Task: estimate the DFT (LDA) result for AlGaSe3 in R32.
Answer: frequency of the lowest Γ-point optical mode (negative values denote imaginary frequencies) 74.17 cm⁻¹

Q: What does HSE06@PBE give for HgZn3S4 in P3m1?
A: The theoretical VBM–CBM gap is 1.75 eV.

Task: estimate the DFT (LDA) result for AgLi3H8N4 in I-4.
Answer: conduction-band effective mass 0.51 m_0

Task: estimate the SevenNet-0 (machine-learned potential) result for monoclinic Ga2Al3P3As2 in Cm, monoclinic.
Answer: frequency of the lowest Γ-point optical mode (negative values denote imaginary frequencies) 75.09 cm⁻¹

Q: What does DFT-PBEsol give for tetragonal Ni3Al5 in P4/mmm, tetragonal (-2% isotropic strain within the (001) plane)?
A: The out-of-plane strain normal to (001) is 2.891 %.

Task: estimate the DFT-r2SCAN result for rock-salt YP in Fm-3m (remark: without LO-TO splitting).
Answer: ω_max(Γ) 237 cm⁻¹

Q: What does HSE06@PBE give for hexagonal InGaO3 in P63/mmc (+1% uniaxial strain along [0001])?
A: The theoretical VBM–CBM gap is 3.11 eV.
In experiments on unstrained InGaO3 (β-Ga2O3 type, C2/m), the band gap is 3.3 eV (approximate).

Q: What does MACE-MPA-0 (machine-learned potential) give for monoclinic ordered Zr0.25Hf0.75Si in Pc, monoclinic?
A: The enthalpy of formation is -0.86 eV per atom.

Q: What does Tersoff (force field) give for 3C-SiC in F-43m?
A: The volume per atom is 9.8 Å³ per atom.
In the lab, SiC (F-43m) shows a volume of 10.35 Å³/atom (diffraction).

Q: What does DFT (LDA) give for trigonal ordered MoSe0.25Te1.75 in P3m1, trigonal (+1% uniaxial deformation along [1-100])?
A: The strain energy E_s is 0.969 meV atom⁻¹ and the uniaxial stress (+ tensile, − compressive) is 1.283 GPa.

Q: What does SevenNet-l3i5 (machine-learned potential) give for cubic ErZnPb in F-43m, cubic (remark: not the ground state)?
A: The volume per atom is 24.4 Å³ per atom.

Task: estimate the DFT-PBEsol result for rhombohedral AlGaMgO4 in R3m, rhombohedral (9 GPa).
Answer: volume per atom 9.9 Å³ per atom

Task: estimate the DFT-PBE result for rhombohedral ordered Sr0.5Ca0.5O in R-3m, rhombohedral (-1.2% uniaxial deformation along [0001]).
Answer: conduction-band effective mass 0.55 m_0

Task: estimate the CHGNet 0.3.0 (machine-learned potential) result for wurtzite AlSb (under +3% shear between [1-100] and [0001]).
Answer: strain energy E_s 0.283 meV atom⁻¹ and shear stress 0.134 GPa

Task: estimate the AM05 result for rhombohedral ordered Ge0.25Si0.75O2 in R3m, rhombohedral.
Answer: enthalpy of formation -2.33 eV per atom

Q: What does SevenNet-l3i5 (machine-learned potential) give for rhombohedral ZnSnO3 in R32, rhombohedral?
A: The enthalpy of formation is -1.50 eV per atom.

Q: What does DFT-PBE give for orthorhombic ZrWC2 in Pmm2, orthorhombic?
A: The polycrystalline shear wave velocity is 3.011 km/s and the θ_D from elastic constants is 440.1 K.

Task: estimate the PBE0@PBE result for Mg2CdPAs in P3m1.
Answer: theoretical direct gap E_g,dir 1.693 eV

Task: estimate the SevenNet-0 (machine-learned potential) result for orthorhombic Ge2ScGa3S8 in C222, orthorhombic (remark: without LO-TO splitting).
Answer: ω_max(Γ) 335 cm⁻¹

Task: estimate the DFT-PBE result for WP in P63mc.
Answer: D(E) averaged from about 0.2 eV below to about 0.2 eV above E_F 0.662 states/eV per atom

Q: What does DFT-PBE give for SrCaHf2O6 in Fm-3m (on the lattice of SrCaTi2O6)?
A: The theoretical VBM–CBM gap is 3.93 eV.

Task: estimate the PET-MAD-S 1.6 (machine-learned potential) result for trigonal In3Al2BN6 in P31m, trigonal (+1% uniaxial deformation along [0001], cell otherwise fixed).
Answer: strain energy E_s 1.495 meV atom⁻¹ and uniaxial stress (+ tensile, − compressive) 3.944 GPa

Q: What does DFT-PBEsol give for monoclinic La5YO9 in Cm, monoclinic (-3.6% biaxial strain in (010), no Poisson relaxation)?
A: The strain energy E_s is 37.36 meV atom⁻¹ and the mean in-plane stress (negative in compression) is -11.32 GPa.

Q: What does DFT-PBE give for rhombohedral SnGeSeTe in R3m, rhombohedral (remark: doubtful)?
A: The direction-averaged hole mass m_h (harmonic mean) is 0.167 m_0.

Q: What does DFT-PBEsol give for B2 TiFe?
A: The Hill-averaged Poisson ratio is 0.292, the aggregate compressional wave velocity V_P is 7.055 km/s, the polycrystalline shear wave velocity is 3.824 km/s and the θ_D from elastic constants is 549.5 K.
In the lab, it shows a Debye temperature of 529 K (CsCl type, Mossbauer lattice temperature from 78-295 K slope, bare Fe atom mass assumed, 57Fe Mossbauer recoil-free fraction).

Task: estimate the DFT-PBEsol result for hexagonal Mg4Ga2O7 in P63/mmc, hexagonal.
Answer: theoretical direct gap E_g,dir 2.741 eV

Task: estimate the MACE-MPA-0 (machine-learned potential) result for tetragonal FeCoB2 in I-4m2, tetragonal.
Answer: G_H 144.2 GPa, aggregate Young's modulus Y (VRH) 360.8 GPa, stiffness matrix element C11 337.3 GPa, stiffness matrix element C12 205.3 GPa, stiffness matrix element C13 163.7 GPa and stiffness matrix element C33 439.4 GPa

Q: What does HSE06@PBE give for a sheet of ZrNI?
A: The VBM depth below vacuum is 5.53 eV.

Task: estimate the DFT (LDA) result for trigonal Ge2Y2Te5 in P-3m1, trigonal.
Answer: theoretical direct gap E_g,dir 0.898 eV

Task: estimate the DFT-r2SCAN result for rhombohedral ordered Al1.5Ga0.5O3 in R-3, rhombohedral (remark: doubtful: it includes the strain energy of another functional's geometry).
Answer: enthalpy of formation -2.96 eV per atom

Q: What does PET-OMat-S (machine-learned potential) give for LiAgCl2 in P4/mmm?
A: The frequency of the lowest Γ-point optical mode (negative values denote imaginary frequencies) is -139.7 cm⁻¹.

Q: What does PET-OMAD-S (machine-learned potential) give for monoclinic TaNbAsP in Cm, monoclinic (-1.5% uniaxial deformation along [010])?
A: The volume per atom is 16.3 Å³ per atom.